Computed values

Task: estimate the PET-OMAD-S (machine-learned potential) result for MgBe2P2 (space group P-3m1).
Answer: average volume per atom 14.1 Å3/atom

Task: estimate the LDA result for orthorhombic In3Au (space group #25).
Answer: average volume per atom 21.7 Å3/atom

Q: What does HSE06 give for orthorhombic Sn4SeTe3 (space group #47)?
A: The average volume per atom is 30.9 Å3/atom.

Q: What does PBEsol give for tetragonal AlRh2B2 (space group #139)?
A: The average volume per atom is 10.9 Å3/atom.

Task: estimate the r2SCAN result for Zn2SiO4 (space group P-3m1).
Answer: average volume per atom 10.6 Å3/atom
As measured, Zn2SiO4 (R-3) has a volume of 12.42 Å³/atom (diffraction).

Q: What does PET-OMat-S+D3(BJ) (machine-learned potential) give for alpha-CdP2 (-1.5% [010] uniaxial strain)?
A: The average volume per atom is 22.8 Å3/atom.
When unstrained CdP2 (Pna21) is measured, the volume is 23.07 Å³/atom (diffraction).

Task: estimate the LDA+U result for cubic ErBa2PO6 (space group #225).
Answer: average volume per atom 12.3 Å3/atom

Task: estimate the TPSS result for tetragonal InRuZr2 (space group #123).
Answer: average volume per atom 19.8 Å3/atom

Task: estimate the MACE-MPA-0 (machine-learned potential) result for Ag3CuCl4 (space group I-42m) (+1.2% biaxial strain in the (100) plane).
Answer: average volume per atom 25.9 Å3/atom

Task: estimate the rVV10 result for trigonal Pd2MnO6 (space group #162).
Answer: average volume per atom 11.4 Å3/atom

Task: estimate the r²SCAN+rVV10 result for monoclinic InPd2F8 (space group #12).
Answer: average volume per atom 13.2 Å3/atom

Task: estimate the HISS result for tetragonal VGeO4 (space group #82) (-2% [001] uniaxial strain).
Answer: average volume per atom 18.5 Å3/atom

Task: estimate the r2SCAN result for orthorhombic B3NP2 (space group #44) (+3% [010] uniaxial strain).
Answer: average volume per atom 9.8 Å3/atom

Q: What does PBEsol give for tetragonal TaK2RbSe4 (space group #121)?
A: The average volume per atom is 36.4 Å3/atom.

Q: What does PBEsol give for hexagonal AlGaInAs3 (space group #186)?
A: The average volume per atom is 24.5 Å3/atom.

Task: estimate the r2SCAN result for O3-CoNaO2 (space group #166).
Answer: average volume per atom 9.3 Å3/atom